compound & space group & case & expt. & theory & remark & result \\
\hline
Pd2InSb & Pmn21 & - & - & MS2 & doubtful: it includes the strain energy of another functional's geometry & formation enthalpy -0.5 eV/atom \\
ordered LiTa$_{0.5}$Nb$_{0.5}$O$_{3}$ & R3 & R3 order with 50% unlike pairs & - & DFT-LDA & - & formation enthalpy -2.9 eV/atom \\
ordered Mg$_{0.5}$Hg$_{0.5}$S & P$\bar{4}$m2 & -1.2% biaxial strain in the (001) plane & - & r²SCAN & - & calculated bandgap 1.4 eV \\
InGaO3 & R-3 & -4.5% uniaxial strain along [11-20] & - & PET-OMat-S (machine-learned potential) & - & strain energy 14.52 meV/atom; uniaxial stress σ (positive in tension) -8.485 GPa \\
rutile TiO2 & P42/mnm & - & volume 10.39 Å³/atom (300 K, diffraction) & GFN1-xTB (tight binding) & - & mean atomic volume 9 Å³ per atom \\
ordered Ba$_{0.5}$Sr$_{0.5}$HfO$_{3}$ & P4/mmm & P4/mmm order with 33% unlike pairs & - & SCAN & doubtful: it includes the strain energy of another functional's geometry & energy relative to the ordered Fm$\bar{3}$m structure -4.774 meV/atom \\
ordered GeS$_{0.25}$Se$_{0.75}$ & Pm & +1% biaxial strain in the (001) plane & - & GLLB-SC & - & electron band mass 0.28 m₀ \\
KNaCoF$_{4}$ & Fmm2 & - & - & PBE+U & - & magnetization M 0.0 μB/atom \\